According to PET-MAD-S 1.6 (machine-learned potential), Ag₂MgGeS₄ (I4̄) (remark: without LO-TO splitting) has a highest-frequency Γ mode without LO–TO splitting of 362 cm⁻¹.
At the r2SCAN level, ZrAg (R3̄m) shows a density ρ of 8.260 g/cm³, a nearest-neighbor distance averaged over all atoms of 3.003 Å, a unit-cell parameter a of 3.003 Å, a cell parameter along the c axis of 15.37 Å and a smallest separation between any silver atom and another atom of 3.003 Å.
At the PBE level, HfCoNiSi₂ (I4̄m2) (shear strain of +2.4% between the [001] and [110] directions) shows a net magnetic moment μ of 0.15 Bohr magnetons per atom.
At the GFN1-xTB (tight binding) level, Pd (R3̄m) (remark: without LO-TO splitting) shows a highest-frequency Γ mode without LO–TO splitting of 164 cm⁻¹.
At the PBE level, GaPb (R-3m) shows a density ρ of 8.668 g/cm³, a nearest-neighbor distance averaged over all atoms of 3.263 Å, a unit-cell parameter a of 3.439 Å, a cell parameter along the c axis of 15.53 Å and a ⟨dNN⟩ (Ga site, 12-fold coordination) of 3.351 Å.
At the PBEsol level, NaNbO₃ (R3m) (uniaxial strain ∥ [0001]: -0.8%) shows a unit-cell parameter a of 5.579 Å, a cell parameter along the c axis of 6.829 Å, a density ρ of 4.435 g/cm³, a nearest-neighbor distance averaged over all atoms of 2.006 Å, a minimum distance from Na to its nearest neighbors of 2.529 Å and a longest center-to-vertex distance in the Na coordination polyhedron of 2.529 Å. Measurements on unstrained NaNbO3 (lueshite, Pbcm) find a density of 4.44 g/cm³.
At the PBEsol level, tetragonal SnO (Cmca starting structure) (remark: doubtful: it includes the strain energy of another functional's geometry) shows an energy relative to the P4/nmm phase of 0.030 meV per atom.
According to PBE, HfSnO₄ (Cmmm) (uniaxial strain ∥ [100]: +2%) has a unit-cell parameter a of 6.984 Å, a unit-cell edge length b of 6.908 Å, a cell parameter along the c axis of 3.201 Å, a density ρ of 7.769 g/cm³, a nearest-neighbor distance averaged over all atoms of 2.092 Å and a minimum distance from Sn to its nearest neighbors of 2.092 Å.
At the PBEsol level, thortveitite-type Sc₂Si₂O₇ (+1% equibiaxial strain in (001)) shows a cell volume per atom of 11.6 Å^3/atom. In experiments on unstrained Sc2Si2O7 (C2/m), the volume is 11.47 Å³/atom (diffraction).
According to PET-MAD-S 1.6 (machine-learned potential), half-Heusler MgAuSn (F-43m) (at 1.5 GPa) has a cell volume per atom of 21.8 Å^3/atom. Experimentally, MgAuSn (F-43m) at ambient pressure has a volume of 21.95 Å³/atom (diffraction).
At the LDA level, Mn2ZrPbO6 (R3) shows an enthalpy of formation of -2.28 eV/atom.
According to PBE, WMoGe2Si2 (Amm2) (+3% biaxial strain in the (001) plane, other dimensions held) has a strain energy per atom of 34.70 meV per atom and an average in-plane normal stress (+ tensile, − compressive) of 11.89 GPa.
According to r2SCAN+rVV10, PdPtGeSi (Pm) (uniaxial strain ∥ [001]: -3.6%) has a mean density of states in a window of roughly ±0.4 eV centred on EF of 0.257 states/eV per atom.
According to PBEsol, K₂LiInCl₆ (P4/mmm) has a CBM effective mass of 0.59 m₀.
According to PBE+D3(BJ), GaB5N4P2 (P3m1) has a cell volume per atom of 10.7 Å^3/atom.
According to PBE, a sheet of MnTiCl6 (-2.4% biaxial strain in its plane) has a conduction band minimum below the vacuum level of 5.45 eV.
According to PBE+U, CdCo3O4 (R-3c) has a cell volume per atom of 11.6 Å^3/atom.
At the PET-OMat-S (machine-learned potential) level, a two-dimensional crystal of InTe shows an average in-plane Young's modulus of the sheet of 37.43 N/m.
At the PBE level, In₂AsP (P4̄m2) shows a frequency of the lowest Γ-point optical mode (negative values denote imaginary frequencies) of 57.59 cm⁻¹.
At the PBEsol level, CsCl-type MgRh (Pm-3m) shows an elastic constant C44 of 81.93 GPa, a Poisson's ratio (Hill) of 0.291, a polycrystalline longitudinal sound velocity of 5.437 km s⁻¹, an isotropic aggregate VS of 2.951 km s⁻¹ and a Debye temperature derived from elastic moduli of 400.5 K.
According to SevenNet-l3i5 (machine-learned potential), In₂Ga₂AlSb₅ (Imm2) (+1.5% equibiaxial strain in (001)) has a cell volume per atom of 32.9 Å^3/atom.
At the rev-vdW-DF2 level, MnPS₃ (C2/m) (+1.6% equibiaxial strain in (001)) shows a unit-cell parameter a of 6.089 Å, a unit-cell edge length b of 10.56 Å, a cell parameter along the c axis of 6.667 Å, a density ρ of 2.958 g/cm³, a nearest-neighbor distance averaged over all atoms of 2.160 Å and a minimum distance from P to its nearest neighbors of 2.052 Å. Measurements on MnPS3 (monoclinic layered, C2/m) find a = 6.077, b = 10.55, c = 6.805 Å (powder XRD, on the paper's own axes).
According to SevenNet-0 (machine-learned potential), cubic double perovskite Ba₂NaOsO₆ has an enthalpy of formation of -2.03 eV/atom.
According to revPBE, Bi₂ScAlO₆ (P4/mmm) has a theoretical E_gap of 0.76 eV.